Simulation summary

We ran HSE06 hybrid DFT on CrIrZn₄ in C2/m (remark: not the ground state) and found that its volume per atom is 14 Å^3/atom. Measurements on unstrained NbS (P-6m2) find a volume of 15.55 Å³/atom (diffraction). We ran HSE06 hybrid DFT on niobium monosulfide in P6̄m2 (ε_biax = +2% in the (101̄0) plane) and found that its volume per atom is 16 Å^3/atom. When FHMg in Ima2 is calculated with r2SCAN meta-GGA, the volume per atom is 10 Å^3/atom. When Al₉NbTi₂ in C2/m is calculated with DFT (PBEsol), the volume per atom is 16 Å^3/atom. We ran vdW-DF2 on BiP₄Sb₃Te₄ in P1 (remark: doubtful: it relaxed to a cell whose proportions differ from the given one's by over 8%) and found that its volume per atom is 38 Å^3/atom. In experiments on LaAlO3 (R-3c), the volume is 11.05 Å³/atom (diffraction). When rhombohedral perovskite lanthanum aluminate is calculated with WC, the volume per atom is 11 Å^3/atom. We ran HSE06 hybrid DFT on CoNi₂PtSi₄ in I4mm and found that its volume per atom is 12 Å^3/atom. We ran DFT (PBEsol) on Ni₃Pt₃Ti₂ in Pmmm (+0.5% uniaxial deformation along [010]) and found that its volume per atom is 13 Å^3/atom. We ran r²SCAN+D3(BJ) on MoSeTe in Pm (ε_biax = -1% in the (001) plane) and found that its volume per atom is 23 Å^3/atom. When Ag₆BiPd₃Sn₂ in P3m1 is calculated with DFT (PBEsol), the volume per atom is 18 Å^3/atom. When ScSi2 (P6/mmm) is measured, the volume is 15.02 Å³/atom (diffraction). When scandium disilicide in Cmcm is calculated with r2SCAN meta-GGA, the volume per atom is 17 Å^3/atom. When Pd₂Sc₇Te₂ in Imm2 is calculated with HSE06 hybrid DFT, the volume per atom is 23 Å^3/atom.